{"compound": "B6Cr2Nd", "space_group": "Immm, #71", "method": "r2SCAN meta-GGA", "bulk modulus [GPa]": 202}
{"compound": "O28Si7TiY8", "space_group": "P1, #1", "system": "without spin polarization", "method": "r2SCAN meta-GGA", "ρ [g/cm³]": 4.04, "atomization energy per atom [eV per atom]": 6.92}
{"compound": "MgPd5Hg2", "space_group": "I4/mmm", "method": "r2SCAN meta-GGA", "bulk modulus [GPa]": 140}
{"compound": "2H-MoTe2", "space_group": "P63/mmc", "system": "no spin", "method": "r2SCAN meta-GGA", "average volume per atom [A^3/atom]": 27, "experiment": "MoTe2 (P63/mmc): volume 24.96 Å³/atom (diffraction)"}
{"compound": "Ac2Ga2Te", "space_group": "R-3m", "method": "r2SCAN+rVV10", "magnetic moment per atom [μ_B/atom]": 0.0}
{"compound": "Bi4As2Se3", "space_group": "P-3m1", "method": "r2SCAN+rVV10", "shear elastic modulus [GPa]": 28, "Young's modulus E [GPa]": 69}
{"compound": "In3O7V", "space_group": "P21/c, #14", "system": "(211) surface plane, on: cation", "method": "r2SCAN+U", "cation-site CO adsorption energy [eV]": -0.61, "cation-site H2O adsorption energy [eV]": -1.47, "CO adsorption energy minus H2O adsorption energy on a metal/metalloid cation [eV]": 0.86}
{"compound": "As4Zr7", "space_group": "C2/m, #12", "method": "r2SCAN meta-GGA", "magnetic moment per atom [μ_B/atom]": 0.0}
{"compound": "cubic pyrochlore calcium pyrotantalate", "method": "r2SCAN meta-GGA", "electron Fröhlich coupling constant α": 2.50, "Eb of the large electron polaron [meV]": 200.0, "Fröhlich polaron mass for electrons [m₀]": 1.310, "Fröhlich polaron coupling constant αh of valence-band holes": 4.25, "large hole polaron binding energy [meV]": 349.0, "effective mass of the large hole polaron [m₀]": 7.218}
{"compound": "CaNi5Zn7", "space_group": "Imm2, #44", "method": "r2SCAN meta-GGA", "shear elastic modulus [GPa]": 53, "Young's modulus E [GPa]": 138}
{"compound": "shandite Co3S2Sn2", "method": "r2SCAN meta-GGA", "ρ [g/cm³]": 7.36, "energy relative to the most stable decomposition products [meV per atom]": 20, "atomization energy per atom [eV per atom]": 4.09, "N(EF) [per eV per atom]": 0.25, "experiment": "density 7.29 g/cm³ (rhombohedral, 123 K, calculated from X-ray cell)"}
{"compound": "BaS2Zn", "space_group": "Pnma, #62", "method": "HSE06 hybrid DFT", "calculated Eg (direct) [eV]": 2.87, "calculated Eg (with SOC) [eV]": 2.86}
{"compound": "Ba2La2Se5", "space_group": "Cmce, #64", "system": "(100) surface plane", "method": "r2SCAN+rVV10", "IP [eV]": 2.9}
{"compound": "FePS", "space_group": "P21/c", "method": "r2SCAN meta-GGA", "average volume per atom [A^3/atom]": 13}
{"compound": "ordered In0.2Al0.8Sb", "space_group": "Imm2, #44", "method": "an optimally tuned hybrid (PBE-based, with a spin-orbit correction)", "calculated optimally tuned hybrid-functional separation between the lowest direct gap and the fundamental gap [eV]": 0.23}
{"compound": "ordered Sn0.125Ge0.875Te", "space_group": "R3m, #160", "system": "Vac(Te) center", "method": "a hydrogen-like model (on r2SCAN+rVV10's band mass)", "remark": "a hydrogen-like estimate", "defect acceptor level above the VBM (DD-RSH-CAM) [eV]": 0.00}